First-principles data

When Ga3Sn (space group Cm) is calculated with MACE-MPA-0 (machine-learned potential), the volume is 22.9 Å³/atom. We ran DFT-PBE on Sn3Zr2O10 (space group Cmmm) and found that its volume is 12.8 Å³/atom. When W2Mo2Se7Te (space group P3m1) is calculated with PBE+D3(BJ), the volume is 20.3 Å³/atom. We ran PET-OMat-S (machine-learned potential) on Cr2Ti2ZrN5 (space group R3m) (+1% [0001] uniaxial strain) and found that its volume is 9.8 Å³/atom. We ran PET-MAD-S 1.6 (machine-learned potential) on Cu4Zr3Ge2 (space group P-62m) (-1% [1-100] uniaxial strain) and found that its volume is 15.7 Å³/atom. When TiNbSi4 (space group Amm2) is calculated with DFT-PBE, the volume is 14.7 Å³/atom. We ran DFT (LDA) on In3P2Sb (space group P3m1) (under biaxial strain of -2% in the (0001) plane) and found that its volume is 27.1 Å³/atom. We ran DFT-PBE on ZrTa (space group Cmmm) and found that its volume is 20.2 Å³/atom. When L10 NiFe (space group P4/mmm) (+0.5% biaxial strain in the (001) plane) is calculated with CHGNet 0.3.0 (machine-learned potential), the volume is 11.2 Å³/atom. Experiment gives unstrained NiFe (P4/mmm) a volume of 11.49 Å³/atom (diffraction). When SnInAg6 (space group P4/mmm) (+1% [001] uniaxial strain) is calculated with SevenNet-0 (machine-learned potential), the volume is 19.3 Å³/atom. When W4S3Se5 (space group P3m1) (under biaxial strain of +1% in the (0001) plane) is calculated with GFN1-xTB (tight binding), the volume is 18.4 Å³/atom. We ran r2SCAN+rVV10 on ZrSi2O6 (space group C222) and found that its volume is 16.9 Å³/atom. We ran Tersoff (force field) on Si3Ge5 (space group Cm) (under biaxial strain of +1% in the (001) plane) and found that its volume is 21.9 Å³/atom. When Ta3HfC4 (space group Pmmm) is calculated with PET-OMat-S (machine-learned potential), the volume is 11.5 Å³/atom. We ran PBE+U on Ni5B3O9F (space group Cm) and found that its volume is 9.8 Å³/atom. We ran GFN1-xTB (tight binding) on GaInP2 (space group Amm2) and found that its volume is 24.1 Å³/atom. When WZ InAs is calculated with GFN1-xTB (tight binding), the volume is 28.1 Å³/atom. Experimentally, InAs (F-43m) has a volume of 27.79 Å³/atom (diffraction). When Mo3WNb (space group Fmm2) (under biaxial strain of -1% in the (001) plane) is calculated with DFT-PBEsol, the volume is 15.6 Å³/atom. When Mg2SSe (space group P-4m2) is calculated with DFT-r2SCAN, the volume is 24.3 Å³/atom. When stannite SnCdCu2Se4 (space group I-42m) (under biaxial strain of +1% in the (001) plane) is calculated with CHGNet 0.3.0 (machine-learned potential), the volume is 25.4 Å³/atom. When unstrained SnCdCu2Se4 (I-42m) is measured, the volume is 24.26 Å³/atom (diffraction). We ran DFT-PBEsol on Ni2MnGa (space group Fm-3m) and found that its volume is 11.6 Å³/atom. When NbBiCa2O6 (space group P4/mmm) is calculated with DFT-PBE, the volume is 15.2 Å³/atom. We ran DFT-PBEsol on Pb2SSe (space group R-3m) and found that its volume is 27.0 Å³/atom. We ran PBE+D3(BJ) on MoSeTe (space group P-3m1) and found that its volume is 21.8 Å³/atom.